Simulation summary

According to r2SCAN+rVV10, In13 N3 (P3m1, #156) has a spin polarisation of the current, negative for the minority spin of 0.0 %, a root-mean-square Fermi velocity of 10.34 10⁵ m/s, a lowest plasma frequency of any direction of 1.88 eV, a resistivity times mean free path of 18.1 10⁻¹⁶ Ω m², a resistivity times mean free path, along the best axis of 12.7 10⁻¹⁶ Ω m² and a resistivity times mean free path, along the worst axis of 119.4 10⁻¹⁶ Ω m².
At the r2SCAN with the coupling to phonons level, H2 In1 Ti2 (I4/mmm, #139) shows a Sommerfeld coefficient γ in r2SCAN of 8.68 mJ/(mol K²).
According to r2SCAN, B2 Ir2 Nb1 (P31, #144) has a root-mean-square Fermi velocity of 2.38 10⁵ m/s.
According to r2SCAN+rVV10, Br1 La1 N2 Th1 (P2/m, #10) has a net moment of 0.00 μB/atom.
At the r2SCAN level, Cd2 Cs2 O12 W3 (R3, #146) (remark: without LO-TO splitting) shows a top optical phonon of 1002 cm-1.
According to r2SCAN, YPtSb (F-43m) (temperature: 300) has a lattice thermal conductivity in its best direction at 300 K by the Boltzmann equation in r2SCAN of 4.18 W/(m K), a mean lattice thermal conductivity with one isotope of each element at 300 K by the Boltzmann equation in r2SCAN of 4.19 W/(m K), a share of the heat-carrying phonons' scattering that is by four-phonon collisions at 300 K by the Boltzmann equation in r2SCAN of 7 % and a free path beyond which half of the heat is carried at 300 K by the Boltzmann equation in r2SCAN of 32.6 nm.
At the r2SCAN, of the electrons alone level, Cs1 S2 Sb1 (C2/c, #15) shows a refractive index of 2.082.
At the r2SCAN+rVV10 level, Ac2BiSbO2 (P-4m2) shows a width of the clear window above the lowest plasmon of 0.00 eV, a width of the hyperbolic range of photon energy of 2.13 eV, a chroma C* of 14, a lightness L* of 79, a redness a* of 6 and a yellowness b* of 13.
According to r2SCAN, Ba1 Zn5 (P6/mmm, #191) has a volume of 19.7 Å³/atom.
At the r2SCAN level, dimagnesium titanate (Mg2TiO4) (R3m, #160) shows an energy of formation of -3.11 eV/atom. When Mg2TiO4 (Fd-3m) is measured, the formation enthalpy is -2164 kJ/mol (298 K).
At the PBEsol level, C2 In1 Ti3 (R3m, #160) shows a resistivity at 300 K of a square wire 8 nm wide of 23.4 μΩ cm.
According to anisotropic Eliashberg theory in PBEsol, CaLaBe2Si2 (P-3m1) has a superconducting temperature by anisotropic Eliashberg theory of 0.3 K.
According to r2SCAN+U+rVV10, Br3 Rb1 V1 (P63/mmc, #194) has a density-of-states mass of the electrons of 10.17 mₑ, an electrons' least distance to the next band, among the states near their edge of 0.00 eV, an electron mass in the lightest direction of 3.78 mₑ, an electron mass in the heaviest direction of 9.89 mₑ, an electrons' distance to the next band at their edge of 0.13 eV and a density-of-states mass of the holes of 11.41 mₑ.
At the r2SCAN+rVV10 level, Br1 I2 Lu1 (C2, #5) shows a hole mass in the heaviest direction of 4.62 mₑ, a holes' distance to the next band at their edge of 0.13 eV, an electrons' least distance to the next band, among the states near their edge of 0.33 eV, a holes' least distance to the next band, among the states near their edge of 0.07 eV, a mean mass of the heavier carrier of 1.30 mₑ and a ratio of the heavier carrier's mean mass to the lighter one's of 1.64.
According to r2SCAN, Au2 Cd1 Pd1 (P4/mmm, #123) (wavelength: 633, thickness: 10) has a least plasma energy over polarisations of 4.65 eV, a reflectance at 633 nm of 70 %, a plasmonic quality −ε1/ε2 at 633 nm of 0.88, a lightness L* of 82, a redness a* of 4 and a yellowness b* of 8.
According to BSE on r2SCAN, beryllium imide (BeNH) (P4/nmm, #129) has a linear dichroism of the Be K edge of 6.9 Mb and a depth of the Be K edge's first peak under the conduction band by the Bethe-Salpeter equation of 1.2 eV.
According to r2SCAN, Ag1 O2 Pb1 (C2/m, #12) has a static permittivity of 20.0.
At the r2SCAN+rVV10 level, NaSnP (R3m) shows a lowest optical vibration of 103 cm⁻¹, a highest vibration at Γ, with the longitudinal shift of 326 cm⁻¹ and a frequency of Na in step with its own copies of 122 cm⁻¹.
At the PBEsol level, C54 TiSi2 (Fddd) shows a phonon-limited resistivity at 300 K along the best direction of 10.03 μΩ cm, a ratio of the highest to the lowest resistivity by direction of 1.13 and a resistivity at 300 K of a square wire 8 nm wide of 22.3 μΩ cm.
According to r2SCAN, Ba2 O6 Pb1 Zr1 (R-3, #148) has an energy of formation of -2.76 eV/atom.
According to r2SCAN+rVV10, rhodium bromide (RhBr3) (C2/m, #12) has a barrier to sliding of 1.14 meV/Å² and a barrier to sliding, at the harder gap if there are two of 1.14 meV/Å².
According to r2SCAN, skutterudite CeRu4P12 (non-spin-polarized) has an energy of formation of -0.77 eV/atom.
At the PBE level, Bi1 Ca1 Sn2 (P4/mmm, #123) shows a calculated band gap of 0.00 eV.
According to r2SCAN+rVV10, caesium metagermanate (Cs2GeO3) (C2/m, #12) has a volume of 21.6 Å³/atom. Measurements on Cs2GeO3 (P21/c) find a volume of 22.51 Å³/atom (diffraction).
According to r2SCAN, Ag1 H2 Pd2 (P63/mmc, #194) has a volume of 10.9 Å³/atom.
At the r2SCAN level, Ca8 H2 O1 Sb4 (I4/mmm, #139) shows an energy of formation of -1.43 eV/atom.
At the isotropic Eliashberg theory in PBEsol level, Ra1 Sr4 (I4/m, #87) shows a superconducting temperature by isotropic Eliashberg theory of 0.0 K.
At the r2SCAN level, Lu4C3 (I-43d) (temperature: 600) shows a lattice thermal conductivity in its best direction at 600 K by the Boltzmann equation in r2SCAN of 2.48 W/(m K), a mean lattice thermal conductivity with one isotope of each element at 600 K by the Boltzmann equation in r2SCAN of 2.48 W/(m K), a share of the heat-carrying phonons' scattering that is by four-phonon collisions at 600 K by the Boltzmann equation in r2SCAN of 32 %, a free path beyond which half of the heat is carried at 600 K by the Boltzmann equation in r2SCAN of 3.9 nm, a lattice thermal conductivity along a at 600 K by the Boltzmann equation in r2SCAN of 2.48 W/(m K) and a lattice thermal conductivity along b at 600 K by the Boltzmann equation in r2SCAN of 2.48 W/(m K).
According to r2SCAN+rVV10, monoclinic copper germanium sulphide has a density of 4.54 g/cm³, an energy above competing phases of 8 meV/atom and a cohesive energy of 4.01 eV/atom. In experiments on it, the density is 4.36 g/cm³.
According to r2SCAN+rVV10, SrPdCl6 (F-43m) has a net moment of 0.00 μB/atom.
According to r2SCAN, SrNiGe (Pnma) has an energy of formation of -0.55 eV/atom.
At the r2SCAN+rVV10 level, B2 In1 Li2 (R-3m, #166) shows a net moment of 0.00 μB/atom.